Computed values

[HSE06 hybrid DFT] Ca3Sr3Li8Si4N12 (#3): theoretical direct gap Eg^dir = 3.44 eV, theoretical E_gap with SO coupling = 3.44 eV
[HSE06 hybrid DFT] CdNiF6 (R-3): theoretical direct gap Eg^dir = 3.97 eV, theoretical E_gap with SO coupling = 3.97 eV
[HSE06 hybrid DFT] ZnLa2O4 (#139): theoretical direct gap Eg^dir = 2.99 eV
[HSE06 hybrid DFT] Nb3YKCl13 (#143): theoretical direct gap Eg^dir = 1.84 eV
[HSE06 hybrid DFT] IrBa3O6 (#14): theoretical direct gap Eg^dir = 1.89 eV
[HSE06 hybrid DFT] V2Zn4O9 (#4): theoretical direct gap Eg^dir = 4.27 eV, ρ = 4.60 g/cm³, decomposition energy (negative if stable) = 17 meV atom⁻¹
[HSE06 hybrid DFT] HfCuCsSe3 (#63): theoretical direct gap Eg^dir = 1.17 eV, theoretical E_gap with SO coupling = 1.12 eV [experiment: band gap 1.2 eV (powder, diffuse reflectance)]
[HSE06 hybrid DFT] TaCsTeO6 (#91): theoretical direct gap Eg^dir = 3.78 eV